First-principles data

rhombohedral NiFeO3 (#155)
functional: PET-OMat-S (machine-learned potential)
modulus of rigidity (Hill average): 54.12 GPa
isotropic Young's modulus in the Voigt–Reuss–Hill (VRH) scheme: 146.5 GPa
elastic constant C11: 254.7 GPa
elastic constant C12: 137.9 GPa
elastic constant C13: 117.3 GPa
elastic constant C33: 246.1 GPa

hexagonal lithium hydride (LiH) (#194)
functional: GGA-PBEsol
modulus of rigidity (Hill average): 19.82 GPa
isotropic Young's modulus in the Voigt–Reuss–Hill (VRH) scheme: 48.85 GPa
Poisson's ratio (Voigt–Reuss–Hill average): 0.232
experiment: LiH (Fm-3m): shear modulus 36 GPa (isotropic average of measured elastic constants), Young's modulus 79.3 GPa (polycrystal, 298 K, 7Li isotope, Voigt average of single-crystal constants, ultrasound), Poisson's ratio 0.089 (powder, ultrasonic pulse-echo)

Au2ScGaO4 (P-3m1)
functional: r²SCAN+D3(BJ)
modulus of rigidity (Hill average): 50.05 GPa
isotropic Young's modulus in the Voigt–Reuss–Hill (VRH) scheme: 136.4 GPa
elastic constant C11: 233.2 GPa
elastic constant C12: 93.61 GPa
elastic constant C13: 116.4 GPa

hexagonal boron monophosphide (BP) (#187)
functional: rev-vdW-DF2
modulus of rigidity (Hill average): 46.50 GPa
isotropic Young's modulus in the Voigt–Reuss–Hill (VRH) scheme: 114.4 GPa
energy per atom referenced to the P63/mmc structure: 3.65 meV per atom
Poisson's ratio (Voigt–Reuss–Hill average): 0.231
experiment: BP (F-43m): shear modulus 157 GPa (polycrystal, derived from nanoindentation modulus and X-ray bulk modulus), Young's modulus 324 GPa, Poisson's ratio 0.19